DFT results

Formula & Space group & Functional & Average volume per atom [Å³/atom] & measured \\
\hline
AlB2-type MnB2 & - & LDA & 7.2 & volume = 7.93 Å³/atom (diffraction) \\
Na3TaSe4 & I-42m, #121 & r2SCAN & 32.1 & - \\
Zr2WGe2Si4 & C222, #21 & BEEF-vdW & 16.0 & - \\
pyrite-type GeO2 & - & LDA & 8.5 & GeO2 (P42/mnm): volume = 9.23 Å³/atom (diffraction) \\